Computed values

Sc4As3S (space group Cmmm, orthorhombic), -1% (001) biaxial strain
functional: PET-MAD-S 1.6 (machine-learned potential)
energy relative to the unstrained structure: 2.159 meV per atom
direction-averaged in-plane stress σ_ip (positive for tension): -1.801 GPa

AgGa2Ge (space group P4/mmm, tetragonal)
functional: HSE06 hybrid DFT
single-crystal elastic constant C11: 62.78 GPa
single-crystal elastic constant C12: 77.25 GPa
single-crystal elastic constant C13: 65.90 GPa
single-crystal elastic constant C33: 77.07 GPa
single-crystal elastic constant C44: 4.70 GPa

Ca2Mg2AgAu3Zn2 (space group C2, monoclinic)
functional: MACE-MPA-0 (machine-learned potential)
highest zone-center phonon frequency of the computed cell: 225.1 cm^-1
ΔH_mix relative to CaMgAu2Zn (I-4m2) and CaMgAg2Zn (I-4m2): -2.961 meV per atom

1T-TiSe2
functional: vdW-DF3-opt2
V/N: 21.4 Å^3/atom
lab value: volume 21.80 Å³/atom (diffraction)

BaSrAl4S4Se4 (space group C222, orthorhombic), P = 4 GPa
functional: HSE12
wavenumber of the lowest-lying optical phonon at the Brillouin zone centre (negative if imaginary): 33.25 cm^-1

CrB-type YGe, -0.8% (001) biaxial strain
functional: r2SCAN meta-GGA
V/N: 22.5 Å^3/atom

ZrMoCo4 (space group F-43m, cubic)
functional: HSE06 hybrid DFT
remark: doubtful: a missing or small moment may come from starting with too little spin, or none
ΔH_f: 0.55 eV atom⁻¹

ordered NbAs0.125P0.875 (space group Cmm2, orthorhombic), P = 12 GPa
functional: r2SCAN meta-GGA
remark: without LO-TO splitting
ω_max(Γ): 433 cm^-1

Sc2In2N (space group R-3m, rhombohedral)
functional: r2SCAN+rVV10
mean density of states in a window of roughly ±0.2 eV centred on E_F: 0.543 states/eV per atom

rhombohedral perovskite LaAlO3, -3% (0001) biaxial strain
functional: r2SCAN meta-GGA
remark: without LO-TO splitting
ω_max(Γ): 831 cm^-1

In2SnS (space group I-42d, tetragonal), -1.5% (001) biaxial strain
functional: HSE06 hybrid DFT
V/N: 30.6 Å^3/atom

Na3BiSe4 (space group Cmmm, orthorhombic)
functional: r2SCAN meta-GGA
remark: doubtful: it relaxed to a cell whose proportions differ from the given one's by over 8%; without LO-TO splitting
ω_max(Γ): 196 cm^-1

Mg2YSnN (space group P4/mmm, tetragonal)
functional: DFT (PBEsol)
remark: doubtful
e-ph resistivity at room temperature (I ∥ ab): 30.35 uOhm cm
phonon-limited resistivity along the c axis at room temperature: 105.0 uOhm cm
electron-phonon coupling constant λ: 0.095
electron mean free path at room temperature: 27.84 nm

Au3NbTe4 (space group P-43m, cubic)
functional: HSE06 hybrid DFT
theoretical bandgap: 1.61 eV

Y2Pd2O5 (space group P4_2/m, tetragonal)
functional: DFT (PBEsol)
static dielectric constant: 18.9

HgGa4Sb4Te (space group R3m, rhombohedral)
functional: DFT (PBEsol)
remark: without LO-TO splitting
ω_max(Γ): 216 cm^-1

V5Mo (space group Cmmm, orthorhombic)
functional: HSE06 hybrid DFT
wavenumber of the lowest-lying optical phonon at the Brillouin zone centre (negative if imaginary): 149.1 cm^-1

WTi2C3 (space group Cm, monoclinic)
functional: r2SCAN meta-GGA
remark: doubtful
room-temperature resistivity: 161.6 uOhm cm

In3GaNAs3 (space group P3m1, trigonal)
functional: DFT (PBEsol)
bulk modulus B: 67 GPa

Na2RuO2Cl4 (space group I4/mmm, tetragonal)
functional: MACE-MPA-0 (machine-learned potential)
bulk modulus B: 20 GPa

In4AlPSb4 (space group R3m, rhombohedral)
functional: PET-MAD-S 1.6 (machine-learned potential)
shear modulus (VRH average): 22.83 GPa
E_VRH: 59.03 GPa
single-crystal elastic constant C11: 81.54 GPa
single-crystal elastic constant C12: 31.23 GPa
single-crystal elastic constant C13: 27.77 GPa
single-crystal elastic constant C33: 91.24 GPa

In2GaAlAs4 (space group I-4)
functional: DFT (PBEsol)
theoretical smallest valence-to-conduction band gap at the same k-point: 0.358 eV

AuGaSe2O8 (space group C2/m, monoclinic)
functional: DFT (PBEsol)
V/N: 15.3 Å^3/atom

BaSrWMoO8 (space group I-4, tetragonal)
functional: PET-OMat-S (machine-learned potential)
single-crystal elastic constant C44: 24.69 GPa
highest zone-center phonon frequency of the computed cell: 871.7 cm^-1
ΔH_mix relative to Ba2WMoO8 (I-4) and Sr2WMoO8 (I-4): 10.41 meV per atom
polycrystalline Poisson's ratio ν (Hill average): 0.310
longitudinal wave velocity of the polycrystalline aggregate: 4.135 km/s
aggregate shear-wave velocity V_S: 2.171 km/s